Computed values

We ran r²SCAN on 14H-silicon carbide (+1.5% biaxial strain in the (10-10) plane) and found that its V/N is 11 Å³ per atom. In experiments on unstrained SiC (P3m1), the volume is 10.35 Å³/atom (diffraction).
We ran LDA on Sn$_2$Au$_3$Ag$_3$ in Pm and found that its V/N is 18 Å³ per atom.
We ran PBE on Ga$_3$BAs$_4$ in R3m and found that its V/N is 21 Å³ per atom.
We ran r²SCAN on Co$_2$CaS$_4$ in Fd$\bar{3}$m and found that its V/N is 18 Å³ per atom.
When Mg6ZnS7 in R-3m (-1.5% biaxial strain in the (0001) plane) is calculated with PET-OMat-S+D3(BJ) (machine-learned potential), the V/N is 17 Å³ per atom.
When Bi$_6$Te$_5$Se in P3m1 (-2% uniaxial strain along [1-100]) is calculated with PBE+D3(BJ), the V/N is 33 Å³ per atom.
When ordered Si$_{0.5}$Sn$_{0.5}$ in Imm2 is calculated with PBE, the V/N is 28 Å³ per atom.
When PtPd5Ge2Si in Pm (+2% uniaxial strain along [100]) is calculated with PBE, the V/N is 15 Å³ per atom.
When ScInSi2O7 in C2/m is calculated with PBE, the V/N is 12 Å³ per atom.
When Ta$_2$Si$_4$C$_5$Ge in P3m1 is calculated with rev-vdW-DF2, the V/N is 13 Å³ per atom.
We ran PET-MAD-S 1.6 (machine-learned potential) on ordered Hf$_{0.75}$Ti$_{0.25}$N in R$\bar{3}$m and found that its V/N is 11 Å³ per atom.
We ran r²SCAN+SOC on SnHfSrBaO$_6$ in Pmmm (-1.6% uniaxial strain along [010]) and found that its V/N is 14 Å³ per atom.